Simulation summary

Q: What does r2SCAN meta-GGA give for tetragonal HfRu2Sc (P4/mmm, #123)?
A: The E_f is -0.76 eV/atom.

Task: estimate the r2SCAN+rVV10 result for monoclinic Ag2AlTe3 (Cc, #9).
Answer: E_f -0.23 eV/atom

Task: estimate the r2SCAN+rVV10 result for trigonal Br6KLiNp (P-31c, #163).
Answer: E_f -1.75 eV/atom

Q: What does r2SCAN+rVV10 give for orthorhombic Br2ClRu (Amm2, #38)?
A: The E_f is -0.54 eV/atom.

Task: estimate the r2SCAN meta-GGA result for HfPd14In (P4/mmm).
Answer: E_f -0.36 eV/atom

Q: What does r2SCAN meta-GGA give for orthorhombic CuGeTa (Pnma, #62)?
A: The E_f is -0.21 eV/atom.

Q: What does r2SCAN meta-GGA give for monoclinic As2GaIn2Ni7 (C2/m, #12)?
A: The E_f is -0.18 eV/atom.

Task: estimate the r2SCAN+rVV10 result for rhombohedral BrCaTeTl (R3m, #160).
Answer: E_f -1.44 eV/atom

Task: estimate the r2SCAN+U result for orthorhombic CaNiO9P2V (Pnma, #62).
Answer: E_f -2.60 eV/atom

Q: What does r2SCAN meta-GGA give for orthorhombic Ca2NpS4 (Pbam, #55)?
A: The E_f is -2.16 eV/atom.

Task: estimate the r2SCAN+rVV10 result for trigonal Br6CaCdPb (P-31c, #163).
Answer: E_f -1.43 eV/atom

Q: What does r2SCAN+rVV10 give for monoclinic Er2K3LaS6 (C2/m, #12)?
A: The E_f is -2.20 eV/atom.

Task: estimate the r2SCAN meta-GGA result for orthorhombic AlAs2LiNa2 (Cmce, #64).
Answer: E_f -0.77 eV/atom

Q: What does r2SCAN meta-GGA give for orthorhombic Ag2Ca3Mg9 (Immm, #71)?
A: The E_f is -0.07 eV/atom.

Q: What does r2SCAN meta-GGA give for tetragonal Ga4Ni3Y (P4/mmm, #123)?
A: The E_f is -0.46 eV/atom.

Task: estimate the r2SCAN+rVV10 result for C2H6NO4RbS2 (P21/c).
Answer: E_f -0.73 eV/atom

Q: What does r2SCAN+rVV10 give for Cs2ZnBiH (P21/m)?
A: The E_f is -0.40 eV/atom.

Q: What does r2SCAN+U give for rhombohedral Na3O8Sc3V (R-3m, #166)?
A: The E_f is -3.04 eV/atom.

Q: What does r2SCAN meta-GGA give for monoclinic STe5Ti4 (C2/m, #12)?
A: The E_f is -0.93 eV/atom.

Task: estimate the r2SCAN meta-GGA result for hexagonal MoPd5 (P-62m, #189).
Answer: E_f -0.04 eV/atom

Q: What does r2SCAN meta-GGA give for trigonal BaMg2Sn2Sr (P-3m1, #164)?
A: The E_f is -0.63 eV/atom.

Q: What does r2SCAN meta-GGA give for Cu2Au8Sn (Cmmm)?
A: The E_f is 0.02 eV/atom.

Task: estimate the r2SCAN meta-GGA result for ThIr2 (Fd-3m).
Answer: E_f -0.86 eV/atom
In experiments on it, the formation enthalpy is -234 kJ/mol, or -0.8084 eV/atom (high-temperature direct synthesis calorimetry).

Q: What does r2SCAN meta-GGA give for tetragonal manganese disilicide (I4/mmm, #139)?
A: The E_f is -0.20 eV/atom.

Task: estimate the r2SCAN+U result for orthorhombic Cs2O7Pu2Sr (Aem2, #39).
Answer: E_f -2.82 eV/atom

Task: estimate the r2SCAN meta-GGA result for monoclinic Au2RuY8 (C2/m, #12).
Answer: E_f -0.45 eV/atom

Q: What does r2SCAN+rVV10 give for rhombohedral AcI6KNa2 (R3, #146)?
A: The E_f is -1.61 eV/atom.

Q: What does r2SCAN meta-GGA give for tetragonal GaScSr (P4/nmm, #129)?
A: The E_f is -0.46 eV/atom.

Task: estimate the r2SCAN meta-GGA result for Sc4SnSiN (Cmcm).
Answer: E_f -1.11 eV/atom

Q: What does r2SCAN+rVV10 give for rhombohedral BiBr6CsIn2 (R3, #146)?
A: The E_f is -0.99 eV/atom.

Task: estimate the r2SCAN+rVV10 result for orthorhombic Ag2Se3Si (Cmc2_1, #36).
Answer: E_f -0.29 eV/atom

Q: What does r2SCAN+U give for triclinic Br8NaPb2Pu (P-1, #2)?
A: The E_f is -1.48 eV/atom.